HgAu2SiSe2S2 (space group C2); r2SCAN meta-GGA; average volume per atom 24.0 Å3/atom
Ti3FeAs2 (space group P-4m2); r2SCAN meta-GGA; E_form -0.81 eV atom⁻¹
wurtzite CoO (space group P63mc); a test of r2SCAN+U's magnetic order (no splitting calculated) (remark: not an altermagnet); HSE06-calculated average altermagnetic (AM) splitting of opposite-spin bands 0.000 eV
pyrophosphoryl fluoride (space group Pcca); GW (G0W0@r2SCAN); computed band-gap energy 10.65 eV
KLi2As (space group Pmmn); G0W0@r2SCAN, before the exciton; computed G0W0 band gap without excitonic effects 1.91 eV
KSrCl3 (space group R-3), (10-17) surface; r2SCAN+rVV10 (remark: perhaps lowered by a distortion); surface energy γ 0.25 J/m²
MgTi4Co5 (space group P4/mmm); r2SCAN meta-GGA; bulk modulus B_0 129 GPa
half-Heusler LiMgSb (space group F-43m); r2SCAN meta-GGA; E_form -0.70 eV atom⁻¹
TiV2O6 (space group P42/mnm); HSE06 hybrid DFT; E_form -2.76 eV atom⁻¹
Cu3AsSe2S2 (space group C2); HSE06 hybrid DFT; computed minimum direct band gap 0.37 eV; computed E_g (with SOC) 0.23 eV
MgIn (space group P4/mmm); r2SCAN meta-GGA; average volume per atom 22.7 Å3/atom [experiment: volume 23.03 Å³/atom (diffraction)]
Cu2MgIn2S5 (space group C2221); r2SCAN meta-GGA; shear modulus of elasticity 25 GPa; E-modulus 68.2 GPa
ThNi2 (space group Cmmm); r2SCAN meta-GGA; E_form -0.37 eV atom⁻¹
Co8Ir (space group I4/mmm); r2SCAN meta-GGA; maximum on-site magnetic moment 2.01 Bohr magnetons; volume magnetization μ_0M 1.83 T; Fermi-level spin polarization magnitude 58 %; energetic preference for ferromagnetism over the lowest-lying alternative ordering 215 meV per magnetic atom
magnesium chromite (space group Fd-3m); HSE06 hybrid DFT; magnetic moment 0.00 μB per atom
CrGeSbO6 (space group P42nm); the RPA on the spins' coupling (on r2SCAN+U's orbitals) (remark: too small to rank the orders); RPA energy gain of ferromagnetic over antiparallel alignment -2 meV per magnetic atom